{"formula": "lead selenide", "sg": "#194", "xc": "DFT-LDA", "atomic volume [Å^3/atom]": 27.8, "measured": "PbSe (Fm-3m): volume = 28.71 Å³/atom (diffraction)"}